Calculated properties

BiCoAsO6 (space group C2)
functional: r²SCAN
ΔH_f: -1.30 eV atom⁻¹

BaCuBi (space group P6_3/mmc)
functional: r2SCAN+rVV10
volume per atom: 30.2 A^3/atom
experimental value: volume = 30.43 Å³/atom (diffraction)

PbAs2O6 (space group P-31m)
functional: r²SCAN
calculated density: 6.57 g cm⁻³
decomposition energy (negative if stable): -67 meV per atom
cohesive energy: 4.24 eV atom⁻¹
experimental value: density = 6.42 g/cm³ (288 K, specific gravity 15/15 C, crystalline salt)

Li2SrCaBi2 (space group P-3m1)
functional: r²SCAN
magnetic moment per atom: 0.00 μB per atom